{"formula": "tetragonal CdHg₂Zn₂Te₅", "sg": "I-4m2, tetragonal", "xc": "PET-OMAD-S (machine-learned potential)", "shear modulus (VRH average) [GPa]": 15.69, "Young's modulus (Voigt–Reuss–Hill average) [GPa]": 41.93, "C11 [GPa]": 66.55, "C12 [GPa]": 23.21, "C13 [GPa]": 37.30, "C33 [GPa]": 56.50}
{"formula": "monoclinic BaSr₃Au₄Sn₂", "sg": "C2, monoclinic", "xc": "PET-MAD-S 1.6 (machine-learned potential)", "shear modulus (VRH average) [GPa]": 18.49, "Young's modulus (Voigt–Reuss–Hill average) [GPa]": 49.19, "highest zone-center phonon frequency of the computed cell [cm^-1]": 131.3, "Ba₂Au₂Sn–Sr₂Au₂Sn mixing energy (Immm endmembers as reference) [meV/atom]": 8.637, "Hill-averaged Poisson ratio": 0.330, "longitudinal wave velocity of the polycrystalline aggregate [km s⁻¹]": 2.946}
{"formula": "CdZn3Se3Te", "sg": "P3m1", "xc": "PET-OMat-S (machine-learned potential)", "shear modulus (VRH average) [GPa]": 19.20, "Young's modulus (Voigt–Reuss–Hill average) [GPa]": 50.61, "C11 [GPa]": 69.31, "C12 [GPa]": 33.07, "C13 [GPa]": 29.93, "C33 [GPa]": 96.75}
{"formula": "Ta5WMo6", "sg": "Immm", "xc": "PET-OMat-S (machine-learned potential)", "shear modulus (VRH average) [GPa]": 72.74, "Young's modulus (Voigt–Reuss–Hill average) [GPa]": 197.5, "Hill-averaged Poisson ratio": 0.358, "longitudinal wave velocity of the polycrystalline aggregate [km s⁻¹]": 4.879, "polycrystalline shear wave velocity [km s⁻¹]": 2.296, "θ_D^el [K]": 301.0}
{"formula": "orthorhombic TaRhZn₂", "sg": "Cmm2, orthorhombic", "xc": "PET-MAD-S 1.6 (machine-learned potential)", "remark": "doubtful: it relaxed to a cell whose proportions differ from the given one's by over 8%", "shear modulus (VRH average) [GPa]": 61.17, "Young's modulus (Voigt–Reuss–Hill average) [GPa]": 159.6, "C11 [GPa]": 217.1, "C12 [GPa]": 92.90, "C13 [GPa]": 114.0, "C33 [GPa]": 159.0}
{"formula": "U3Ga5", "sg": "Cmmm", "xc": "PET-OMat-S (machine-learned potential)", "shear modulus (VRH average) [GPa]": 52.75, "Young's modulus (Voigt–Reuss–Hill average) [GPa]": 130.2, "Hill-averaged Poisson ratio": 0.234}
{"formula": "monoclinic Mo₂N₃", "sg": "Cm, monoclinic", "xc": "PBEsol", "shear modulus (VRH average) [GPa]": 172.5, "Young's modulus (Voigt–Reuss–Hill average) [GPa]": 423.5, "Hill-averaged Poisson ratio": 0.227, "longitudinal wave velocity of the polycrystalline aggregate [km s⁻¹]": 8.180, "polycrystalline shear wave velocity [km s⁻¹]": 4.859, "θ_D^el [K]": 728.5}
{"formula": "orthorhombic Ba₄SbAsH₂", "sg": "Imma, orthorhombic", "xc": "PET-MAD-S 1.6 (machine-learned potential)", "shear modulus (VRH average) [GPa]": 19.06, "Young's modulus (Voigt–Reuss–Hill average) [GPa]": 47.91, "highest zone-center phonon frequency of the computed cell [cm^-1]": 918.9, "Ba₂SbH–Ba₂AsH mixing energy (P4/nmm endmembers as reference) [meV/atom]": 8.453, "Hill-averaged Poisson ratio": 0.257, "longitudinal wave velocity of the polycrystalline aggregate [km s⁻¹]": 3.384}
{"formula": "AuCuGa2O4", "sg": "P-6m2", "xc": "PBEsol", "shear modulus (VRH average) [GPa]": 60.45, "Young's modulus (Voigt–Reuss–Hill average) [GPa]": 162.3, "C11 [GPa]": 250.4, "C12 [GPa]": 95.54, "C13 [GPa]": 111.5}
{"formula": "monoclinic MgZnSiO₄", "sg": "Cm, monoclinic", "xc": "SevenNet-0+D3(BJ) (machine-learned potential)", "shear modulus (VRH average) [GPa]": 32.86, "Young's modulus (Voigt–Reuss–Hill average) [GPa]": 89.42, "Hill-averaged Poisson ratio": 0.360, "longitudinal wave velocity of the polycrystalline aggregate [km s⁻¹]": 6.267, "polycrystalline shear wave velocity [km s⁻¹]": 2.927, "θ_D^el [K]": 438.0}
{"formula": "double perovskite Ca₂CoTeO₆", "xc": "PBEsol", "shear modulus (VRH average) [GPa]": 54.11, "Young's modulus (Voigt–Reuss–Hill average) [GPa]": 144.7, "maximum atom-resolved spin moment [Bohr magnetons]": 2.495, "Hill-averaged Poisson ratio": 0.337, "longitudinal wave velocity of the polycrystalline aggregate [km s⁻¹]": 6.517, "polycrystalline shear wave velocity [km s⁻¹]": 3.229, "lab value": "ordered moment = 2.37 μB (for Co, 2.2 K, neutron powder diffraction)"}
{"formula": "tetragonal Ti₄VGa₅", "sg": "P4/mmm, tetragonal", "xc": "SevenNet-0 (machine-learned potential)", "shear modulus (VRH average) [GPa]": 31.69, "Young's modulus (Voigt–Reuss–Hill average) [GPa]": 88.18, "C11 [GPa]": 146.1, "C12 [GPa]": 121.0, "C13 [GPa]": 124.5, "C33 [GPa]": 211.2}